Ba2BiInS5 [Cmc21]
functional: revTPSS
formation energy: -1.35 eV per atom

tetragonal calcium tungstate (CaWO$_4$) [I4$_1$/a, tetragonal]
functional: revPBE+D3
elastic constant C$_{33}$: 118 GPa
elastic constant C$_{44}$: 31.1 GPa
elastic constant C$_{66}$: 38.7 GPa
experimental value: C33 = 128 GPa (single crystal, 293 K), C44 = 33.7 GPa (scheelite, single crystal, 298 K), C66 = 47.7 GPa (4.2 K, ultrasound velocities)